PET-MAD-S 1.6+D3(BJ) (machine-learned potential) predicts that Al2B3As2P3 (Cm) has a V/N of 15 Å3/atom.
DFT (PBE) gives S substituting for N (site 5 of 6) in InGaAl4N6 (Cm) (8.33% S) (remark: doubtful) a net μ_spin per cell of 0.457 μ_B and a max. atomic spin moment m_s of 0.054 μ_B.
DFT-LDA predicts that the (010) surface of Ge2BiSbTe5 (Cm) (9.1 Å film) (remark: doubtful: it includes the strain energy of another functional's geometry) has a surface energy σ of 0.3 J/m².
SCAN predicts that a (001)-oriented ordered Hf0.5Zr0.5O2 surface (P21/c, monoclinic) (10.8 Å thick layer) has a CBM depth below vacuum of 2.8 eV.
DFT (PBE) predicts that a neutral V_Ca center in Al2CaSi2 (P-3m1, trigonal) (referenced to the elemental phases, 30 atoms per supercell, biaxial ε_∥ = +1% in (0001)) has a formation enthalpy of 3.4 eV.
DFT (PBE) predicts that the (001) surface of YNbO4 (P2/c) (10.5 Å film) has a CBM depth below vacuum of 3.6 eV.
DFT-LDA predicts that a neutral B-on-P antisite (4-fold site) in InBP2 (R3m) (28-atom cell) has a mean density of states in a window of roughly ±0.4 eV centred on E_F of 0.156 states/eV per atom.
MACE-MPA-0 (machine-learned potential) gives a neutral V_Ti center in MoTi (Cmmm, orthorhombic) (32-site supercell, μ_Mo at the Mo-rich limit) a formation enthalpy of 2.6 eV.
DFT (PBE) predicts that C12HfSi9Ta2 (P31m, trigonal) has a V/N of 12 Å3/atom.
r2SCAN+D3(BJ) gives a sheet of NbSeSBr2 (C2/m) (1 layer) a formation energy per atom of -1.0 eV per atom.
r2SCAN meta-GGA predicts that a (100)-oriented monoclinic AlGaO3 surface (11.9 Å thick layer) has an ionization potential of 7.4 eV.
r2SCAN+D3(BJ) predicts that ordered MoS1.5Se0.5 (Pm, monoclinic) (remark: doubtful) has an effective mass of electrons of 0.68 m0.
MACE-MPA-0 (machine-learned potential) gives NiSi2Ti (P4/mmm, tetragonal) a bulk modulus K of 187 GPa.
DFT (PBE) predicts that Lu2GeSiO7 (Cm) has a computed bandgap of 4.3 eV.
DFT (PBEsol) predicts that a Zn_Ga center (next to 3 As and 1 Sb) in AsGa3Sb2 (P3m1, trigonal) (1 out of 12) has a mean density of states in a window of roughly ±0.4 eV centred on E_F of 0.139 states/eV per atom.
PBE+D3(BJ) predicts that a two-dimensional (2D) nanosheet of ordered BiBr0.5I2.5 (Cm, monoclinic) (1 ML) (remark: doubtful) has an ionization potential of 6.6 eV.
SevenNet-l3i5 (machine-learned potential) predicts that Ag8S3O (F-43m) has a Γ-point frequency of the computational cell's topmost phonon branch of 393.9 1/cm.
DFT (PBE) gives the (110) surface of BN (F-43m) (12.8 Å film) a computed minimum direct band gap of 3.010 eV. Experiment gives BN (hexagonal layered, P63/mmc) a smallest direct gap of 6.36 eV (film, 300 K, photocurrent excitation spectroscopy).
r2SCAN meta-GGA predicts that AuCu3-type lanthanum tristannide has an a-axis lattice constant of 4.802 Å. As measured, it has a = 4.768 Å (powder, 293 K, X-ray diffraction).
HSE06@PBE predicts that Al2GaN3 (Cmc21, orthorhombic) has a computed widest band gap in the vicinity of the Fermi level of 4.725 eV and a computed E_LUMO − E_HOMO of 4.725 eV. When Al2GaN3 (alloy, P63mc) is measured, the band gap is 4.87 eV (film, optical transmittance and reflectance).
r2SCAN meta-GGA gives ordered Ga0.5Al0.5As0.5P0.5 (Cm, monoclinic) a formation energy per atom of -0.6 eV per atom.
DFT-LDA gives a (11-20)-oriented ordered AlP0.8As0.2 surface (R3m, rhombohedral) (7.8 Å thick layer) an ionization potential of 5.8 eV.
DFT-LDA predicts that a (001)-oriented pyrite-type osmium disulfide surface (8.5 Å thick layer) has an ionization potential of 5.1 eV.
WC gives cubic trivanadium silicide (remark: doubtful) a mean density of states in a window of roughly ±0.4 eV centred on E_F of 1.150 states/eV per atom.